{"compound": "MgAg2F8", "space_group": "I422", "method": "MS2", "remark": "doubtful: it includes the strain energy of another functional's geometry", "formation energy [eV/atom]": -1.6}
{"compound": "Ruddlesden-Popper Sr2TiO4", "space_group": "I4/mmm", "method": "r2SCAN", "volume [Å³/atom]": 14, "experiment": "volume 13.58 Å³/atom (diffraction)"}
{"compound": "fcc Ar", "space_group": "Fm-3m", "system": "at 3 GPa", "method": "HSE06+D3", "volume [Å³/atom]": 29}
{"compound": "CsBrF2", "space_group": "R-3m", "method": "r2SCAN", "volume [Å³/atom]": 31}
{"compound": "SiH8", "space_group": "I-4m2", "system": "at 0.5 GPa", "method": "rev-vdW-DF2", "volume [Å³/atom]": 11}
{"compound": "Zr2Nb2AlGa", "space_group": "P4/nmm", "method": "r2SCAN", "lattice constant a [Å]": 3.877, "lattice constant c [Å]": 15.31, "density [g/cm³]": 6.712, "mean distance to the nearest neighbour [Å]": 2.793}
{"compound": "Ag3SbTe4", "space_group": "C2/m", "method": "r2SCAN", "density of states within about 0.2 eV of the Fermi level [states/eV per atom]": 0.407}
{"compound": "LiNbIrAl", "space_group": "P-42m", "system": "+1.6% biaxial strain in the (100) plane", "method": "PBEsol", "volume [Å³/atom]": 15}
{"compound": "Cs6H2ClF3", "space_group": "Cm", "method": "HSE06", "calculated band gap [eV]": 4.1}
{"compound": "Cr2P", "space_group": "Fm-3m", "method": "LDA", "calculated band gap [eV]": 0.0}
{"compound": "Mn2Au4Ag3", "space_group": "C2/m", "method": "r2SCAN", "mean distance from the Ag site to its 12 nearest neighbours [Å]": 2.885}
{"compound": "NaLiCoS2", "space_group": "Cm", "method": "B3PW91", "net magnetic moment [μB/atom]": 0.0}
{"compound": "Ba2ZnSn", "space_group": "Imm2", "method": "LDA", "remark": "doubtful", "density of states within about 0.2 eV of the Fermi level [states/eV per atom]": 0.832}
{"compound": "GdVO4", "space_group": "P4/nbm", "method": "SCAN+rVV10", "largest spin moment on one atom [μB]": 6.827}
{"compound": "PbHgZn2Se4", "space_group": "P3m1", "method": "SCAN", "remark": "doubtful: the cell isn't fully relaxed", "formation energy [eV/atom]": -0.5}
{"compound": "Co6Pd2Sn3Sb", "space_group": "Pmm2", "method": "PBEsol", "volume [Å³/atom]": 16}